Volume: theory against experiment

CoCN2 (P63/mmc). Calculations give 10.49 Å³/atom with r2SCAN+U, 10.03 Å³/atom with r2SCAN+rVV10 and 10.17 Å³/atom with r2SCAN meta-GGA. In the lab it is 10.49 Å³/atom (293 K, diffraction).

Nb3B4 (Immm). Calculations give 10.46 Å³/atom with r2SCAN meta-GGA, 10.38 Å³/atom with r2SCAN+D3(BJ)-ATM, 10.32 Å³/atom with HSE06 hybrid DFT, 10.54 Å³/atom with optB86b-vdW, 10.61 Å³/atom with PET-OMat-S (machine-learned potential), 10.11 Å³/atom with DFT-LDA, 10.6 Å³/atom with optPBE-vdW and 10.55 Å³/atom with optB88-vdW. Measurements give 10.97 Å³/atom (diffraction).

NaNbS2 (P63/mmc). Calculations give 17.48 Å³/atom with GGA-PBEsol, 17.63 Å³/atom with HSE06 hybrid DFT, 16.94 Å³/atom with DFT-LDA, 18.05 Å³/atom with GGA-PBE, 16.7 Å³/atom with HSE06+D3, 17.88 Å³/atom with r2SCAN meta-GGA, 17.27 Å³/atom with HSEsol and 18.33 Å³/atom with MACE-MPA-0 (machine-learned potential). Measurements give 17.81 Å³/atom (diffraction).

alpha-Sr2Cu(BO3)2. Calculations give 12.35 Å³/atom with r2SCAN+U and 12.34 Å³/atom with r2SCAN meta-GGA. Measurements give 12.26 Å³/atom (diffraction).

K3Na2LiTeO6 (Cc). Calculations give 14.27 Å³/atom with r2SCAN meta-GGA and 14.15 Å³/atom with r2SCANh. Measurements give 14.36 Å³/atom (diffraction).

C2H2Cl4 (P212121). Calculations give 17.41 Å³/atom with r2SCAN+rVV10. In the lab it is 18.68 Å³/atom (215 K, diffraction).

Rb2CrCl5·H2O (Pnma). Calculations give 22.45 Å³/atom with r2SCAN+U. Measurements give 21.66 Å³/atom (168 K, diffraction) and 21.94 Å³/atom (295 K, diffraction).

Pr2(HPO3)3·H2O (P21/c). Calculations give 12.09 Å³/atom with r2SCAN meta-GGA. In the lab it is 11.87 Å³/atom (diffraction) and 11.94 Å³/atom (diffraction).

EuAl2Ge2 (P-3m1). Calculations give 22.14 Å³/atom with r2SCAN meta-GGA, 22.39 Å³/atom with PET-OMat-S (machine-learned potential), 21.87 Å³/atom with r2SCAN+rVV10 and 21.33 Å³/atom with GGA-PBEsol. Experiment gives 22.51 Å³/atom (293 K, diffraction).

TiO (Fm-3m). Calculations give 9.78 Å³/atom with r2SCAN+rVV10, 9.453 Å³/atom with GGA-PBEsol, 9.89 Å³/atom with r2SCAN meta-GGA, 9.733 Å³/atom with MS0, 9.661 Å³/atom with rSCAN, 9.815 Å³/atom with PET-OMat-S (machine-learned potential), 9.751 Å³/atom with mBEEF and 9.836 Å³/atom with GGA-PBE. Measurements give 9.89 Å³/atom (diffraction).

rock-salt AgF. Calculations give 15.18 Å³/atom with PBE+D3(BJ), 15.63 Å³/atom with HSE06 hybrid DFT, 14.9 Å³/atom with r2SCAN meta-GGA, 15.55 Å³/atom with PBE0, 14.92 Å³/atom with PET-MAD (a learned potential that was trained on r2SCAN), at its own relaxed structure and not DFT's, 14.67 Å³/atom with HSEsol, 13.74 Å³/atom with DFT-LDA and 15.8 Å³/atom with PET-OMat (a learned potential that was trained on PBE), at its own relaxed structure and not DFT's. Measurements give 14.89 Å³/atom (diffraction).

C10H6CoN6NaO8 (P-1). Calculations give 10.3 Å³/atom with r2SCAN+rVV10. Experiment gives 10.81 Å³/atom (293 K, diffraction).